DFT (PBE) predicts that the (10-10) surface of LiBaBi [P-62m] (14.5 Å film) has a mean distance to the nearest neighbour of 3.240 Å, a distance between the film's outermost nuclei of 13.38 Å and a shortest distance between two atoms of 3.094 Å.
DFT (PBE) predicts that the (010) surface of SrZrAl2Ge2 [Imm2] (4.2 Å film) has a work function of 3.44 eV.
rev-vdW-DF2 predicts that GeCO4 [Cc] (remark: doubtful: it includes the strain energy of another functional's geometry) has an energy of formation of -1.31 eV per atom.
In the lab, MoCl3 (C2/m) shows a = 6.112, b = 9.782, c = 6.315 Å (300 K, powder X-ray diffraction, on the paper's own axes) and a density of 3.74 g/cm³ (α). rev-vdW-DF2 gives α-MoCl₃ a lattice constant a of 6.089 Å, a lattice constant b of 9.620 Å, a lattice constant c of 6.306 Å, a density of 3.801 g/cm³, a mean distance to the nearest neighbour of 2.401 Å and a β of the conventional cell of 106.9 °.
DFT (PBE) gives orthorhombic Cd₃ZnSeS₃ [Pmm2] an energy of formation of -0.68 eV per atom.
GFN1-xTB (tight binding) gives orthorhombic HfTi₃O₈ [C222] a calculated widest gap near the Fermi level of 1.620 eV and a calculated gap between filled and empty levels of 1.620 eV.
r2SCAN meta-GGA predicts that a sheet of NiGaS2Br2 [Pmm2] (1 layer) (remark: doubtful) has a density of states within about 0.2 eV of the Fermi level of 0.342 states/eV per atom and a largest spin moment on one atom of 0.166 μB.
DFT-LDA gives a 2D form of orthorhombic AsN [Cmc2₁] (3-layer) an electron affinity of 3.71 eV.
DFT (PBEsol) gives the orthorhombic Si₂P₂S (010) surface [Cmc2₁] (slab thickness = 6.3 Å) a mean distance to the nearest neighbour of 2.208 Å, a distance between the film's outermost nuclei of 4.093 Å and a shortest distance between two atoms of 2.158 Å.
In experiments on the (110) surface of ZnS (F-43m), the ionisation energy is 7.5 eV ((110) face, photoemission). HSE06@PBE predicts that the (110) surface of zinc-blende ZnS [F-43m] (5.7 Å film) has an ionization potential of 6.81 eV.
r2SCAN meta-GGA predicts that the Mn_Cr defect in hexagonal LaCrGe₃ [P6₃/mmc] (25% Mn doping) has a density of states within about 0.4 eV of the Fermi level of 0.363 states/eV per atom, a spin polarisation near the Fermi level of 17.90 %, a net spin moment of the cell of 9.834 μB and a largest spin moment on one atom of 3.420 μB.
As measured, undoped RbH (Fm-3m) has a band gap of 4.91 eV (powder, optical transmission). DFT (PBEsol) gives a neutral H interstitial in rock-salt RbH [Fm-3m] (32-atom cell) a calculated widest gap near the Fermi level of 1.961 eV and a calculated gap between filled and empty levels of 0.484 eV.
PET-MAD-S 1.6+D3(BJ) (machine-learned potential) gives cubic InGa₃Sb₄ [P4̄3m] a longitudinal speed of sound in a polycrystal of 3.826 km/s, a transverse speed of sound in a polycrystal of 2.144 km/s and an elastic Debye temperature of 228.8 K.
r2SCAN meta-GGA gives monoclinic TaW₃GeSi₇ [Cm] a density of states within about 0.4 eV of the Fermi level of 0.196 states/eV per atom.
SevenNet-l3i5+D3(BJ) (machine-learned potential) gives HgSbAsO6 [P312] a bulk modulus of 115 GPa.
HSE06 hybrid DFT gives the (100) surface of Ga3Al2Sb5 [Imm2] (4.3 Å film) an electron affinity of 3.60 eV.
PW91 predicts that the Va_W⁰ defect (next to 1 Ge and 9 Si) in orthorhombic W₃GeSi₅ [Fmm2] (27-atom simulation cell) has a density of states within about 0.4 eV of the Fermi level of 0.174 states/eV per atom.
DFT (PBE) predicts that the tetragonal Cs₂PdI₆ (100) surface [I4/mmm] (slab thickness = 4.6 Å) has an electron affinity of 4.78 eV.
revPBE gives the Ag_Ru defect in tetragonal TaRu₂Al [P4/mmm] (site fraction 1/16) (remark: doubtful: the average over energy may be far from the value at the Fermi level itself, and can even change the other way) a density of states within about 0.4 eV of the Fermi level of 0.318 states/eV per atom.
DFT (PBEsol) gives the orthorhombic MoMn (010) surface [Cmmm] (slab thickness = 12.7 Å) a calculated band gap of 0.00 eV.
DFT-LDA gives ZrBeSi [P63/mmc] a calculated band gap of 0.00 eV.
SevenNet-0 (machine-learned potential) predicts that the rhombohedral Mg₄AlSb (112̄0) surface [R3̄m] (slab thickness = 4.7 Å) has a surface energy of 0.49 J/m².
rVV10 gives orthorhombic SnGeSe₂ [Pmc2₁] a lattice constant a of 4.088 Å, a lattice constant b of 4.576 Å, a lattice constant c of 11.55 Å, a density of 5.371 g/cm³, a mean distance to the nearest neighbour of 2.668 Å and a mean spacing of the layers of 5.773 Å.
DFT (PBEsol) predicts that Na3LiV4O12 [C2] has a mean distance from Na to its 6 nearest neighbours of 2.426 Å and a mean distance from Li to its 6 nearest neighbours of 2.223 Å.